Crystal	Space group	Case	observed	Theory	Result
MnCo	P4/mmm, No. 123	-1% isotropic strain within the (110) plane	-	WC	magnetization M 0.38 μB/atom
CsRbF2	P4/mmm, No. 123	-	-	DFT-LDA	electron effective mass 0.44 m0
HfZr2TiSe8	P2/m, No. 10	-1% isotropic strain within the (100) plane	-	r²SCAN+D3(BJ)	calculated band gap 0.17 eV
Ta	Im-3m	-	volume = 18.06 Å³/atom (diffraction)	PBE+D3(BJ)-ATM+SOC	cell volume per atom 17.9 A^3/atom